## Lu4Hf3O12 (R3)
r²SCAN results
volume: 12.5 Å³ per atom

## Ti2Co4HgSn (R-3m)
r²SCAN results
volume: 14.0 Å³ per atom

## Gd2Os2Al (Cmmm)
PBE results
volume: 23.0 Å³ per atom

## MoAl2 (P6_222)
r²SCAN results
volume: 15.2 Å³ per atom

## Rb2TeI6 (I4/m)
r2SCAN+rVV10 results
volume: 42.6 Å³ per atom

## Be3H4F2 (C2)
HSE06 results
volume: 9.2 Å³ per atom

## U3B2N3 (Cmmm)
r²SCAN results
volume: 12.8 Å³ per atom

## K2LiFe3Se4 (C2/m)
r²SCAN results
volume: 22.4 Å³ per atom

## Rb2Co3S4 (Ibam)
r²SCAN results
volume: 22.8 Å³ per atom

## Tl3PaTe4 (I-43m)
r2SCAN+rVV10 results
volume: 35.4 Å³ per atom

## (ClO2)ClO4 (Cc)
r2SCAN+D4 results
volume: 15.8 Å³ per atom

## CuTaO3 (C2/m)
r2SCANh results
volume: 13.7 Å³ per atom

## In2SbAs (Pmc2_1)
HSE06+D3 results
volume: 30.2 Å³ per atom

## CrTiSiO5 (P-1)
r2SCAN+U results
volume: 10.5 Å³ per atom

## CdGeO3 (C2/c)
PBE results
volume: 13.7 Å³ per atom
measured: volume 13.41 Å³/atom (diffraction)

## InS (C2/c)
PBE results
volume: 28.2 Å³ per atom
measured: InS (Pnnm): volume 23.29 Å³/atom (diffraction)

## Ti5O8 (F-43m)
r²SCAN results
volume: 11.6 Å³ per atom

## NaGaH3 (C2/m)
HSE06 results
volume: 13.7 Å³ per atom

## Ti3CuN (Cmcm)
r²SCAN results
volume: 13.0 Å³ per atom

## Li4CoTiO6 (C2/m)
r2SCAN+U results
volume: 8.4 Å³ per atom

## ScPt2Be (Pnma)
PBE results
volume: 14.8 Å³ per atom

## Sr2MnRuO6 (P4/mcc)
r²SCAN results
volume: 11.7 Å³ per atom

## AcOI (P4/nmm)
PBE results
volume: 31.9 Å³ per atom

## RbCuMnF6 (I-4m2)
r2SCAN+U results
volume: 14.7 Å³ per atom